{"compound": "GaAlNAs", "space_group": "No. 156", "system": "point defect Cd_Al, biaxially strained by -1% in the ordered crystal's own (0001) plane, 1 out of 9", "method": "PBEsol", "mean density of states in a window of roughly ±0.4 eV centred on EF [states/eV per atom]": 0.172}
{"compound": "TiSiC2", "space_group": "No. 156", "system": "point defect Nb_Ti (site 1 of 2), 1 in every 8 substituted", "method": "PBE", "lattice parameter a [Å]": 3.213, "length of lattice vector c [Å]": 10.66, "mean distance between the dopant and its 4 nearest neighbours [Å]": 2.039, "change in average atomic volume [%]": 0.681}
{"compound": "Cu2Al3", "space_group": "No. 164", "system": "(0001) slab, 15.2-Å-thick slab", "method": "revPBE", "remark": "doubtful: it includes the strain energy of another functional's geometry", "specific surface energy [J/m²]": 1.05}
{"compound": "B19 WIr", "space_group": "Pmma", "system": "(100) surface, 13.3 Å film", "method": "r2SCAN", "mean density of states in a window of roughly ±0.2 eV centred on EF [states/eV per atom]": 0.635}
{"compound": "Hf3TiO8", "space_group": "No. 121", "method": "PBEsol", "lattice parameter a [Å]": 4.984, "length of lattice vector c [Å]": 10.29}
{"compound": "zinc blende GaN", "system": "point defect Si_Ga, 1 in every 16 substituted", "method": "optB88-vdW", "remark": "doubtful: it includes the strain energy of another functional's geometry", "substitution energy E_sub [eV]": -0.01}
{"compound": "anti-K2NiF4-type Ca4P2O", "system": "(100) slab, 4.5-Å-thick slab", "method": "PBE+D3(BJ)", "CBM depth below vacuum [eV]": 1.80}
{"compound": "SnPt2S3Se3", "space_group": "Cm", "method": "PBE+D3(BJ)", "average layer spacing d_avg [Å]": 5.246}
{"compound": "TiRhCl6", "space_group": "No. 5", "method": "MACE-MPA-0+D3(BJ) (machine-learned potential)", "mean atomic volume [A^3/atom]": 23.0}
{"compound": "TaWSe4", "space_group": "No. 12", "system": "2D slab, 1L nanosheet", "method": "LDA", "mean density of states in a window of roughly ±0.2 eV centred on EF [states/eV per atom]": 0.552}
{"compound": "D023-ZrGa3", "system": "(100) slab, 4.0-Å-thick slab", "method": "WC", "remark": "doubtful: it includes the strain energy of another functional's geometry", "specific surface energy [J/m²]": 1.47}
{"compound": "ZrGeO4", "space_group": "I41/a", "system": "(001) surface, 7.9 Å film", "method": "BLYP", "VBM depth below vacuum [eV]": 7.39}
{"compound": "3C-GaP", "system": "(110) slab, 11.5-Å-thick slab", "experiment": "electron affinity = 3.45 eV (single crystal, (110) face, cleaved surface, approximate preliminary value, photoemission)", "method": "LAK", "CBM depth below vacuum [eV]": 4.03}
{"compound": "GaAl4Sb5", "space_group": "R3m", "method": "PBE", "lattice parameter a [Å]": 4.406, "length of lattice vector c [Å]": 53.91, "mass per unit volume [g/cc]": 4.323, "mean nearest-neighbour distance [Å]": 2.696, "smallest interatomic separation [Å]": 2.692}
{"compound": "ZrV", "space_group": "No. 221", "method": "revPBE", "mean density of states in a window of roughly ±0.4 eV centred on EF [states/eV per atom]": 1.380, "spin polarisation of the electronic states near the Fermi level [%]": -15.60, "highest spin magnetic moment among all atomic sites [μ_B]": 1.633}
{"compound": "MnNbSi2", "space_group": "P21", "system": "(001) surface, 14.3 Å film", "method": "PBEsol", "mean density of states in a window of roughly ±0.2 eV centred on EF [states/eV per atom]": 0.641, "spin polarisation of the electronic states near the Fermi level [%]": -1.52, "highest spin magnetic moment among all atomic sites [μ_B]": 0.711}
{"compound": "MoNbAs2", "space_group": "P-3m1", "system": "(10-10) surface, 11.5 Å film", "method": "r2SCAN+SOC", "vacuum work function [eV]": 4.65}
{"compound": "K2Pt4Se3S3", "space_group": "No. 8", "method": "PBE", "remark": "doubtful", "hole effective mass (harmonic mean over directions) [mₑ]": 1.514}
{"compound": "PtCuAl3", "space_group": "P3m1", "system": "Pd substituting for Pt, under +2% of biaxial strain in the (0001) plane, 1 in 9", "method": "PBEsol", "remark": "doubtful", "mean density of states in a window of roughly ±0.4 eV centred on EF [states/eV per atom]": 0.243}
{"compound": "zinc blende ZnS", "space_group": "F-43m", "system": "neutral Zn interstitial, 32-atom cell", "method": "LDA", "largest displacement of a host atom [Å]": 0.234}
{"compound": "TiGeSi", "space_group": "Fdd2", "system": "(010) surface, 4.3 Å film", "method": "vdW-DF-cx", "vacuum work function [eV]": 4.28}
{"compound": "RuNiGe2", "space_group": "No. 123", "method": "PBEsol", "mean atomic volume [A^3/atom]": 13.1}
{"compound": "rhombohedral LaAlO3", "space_group": "No. 167", "experiment": "band gap = 5.6 eV (single crystal, optical measurement)", "method": "GW (G0W0 from PBE)", "computed bandgap energy [eV]": 5.94}
{"compound": "Ga2Al2BP5", "space_group": "No. 8", "method": "PBE+D3(BJ)", "computed largest Eg near the Fermi energy [eV]": 0.796, "computed E_gap (HOMO-LUMO) [eV]": 0.796}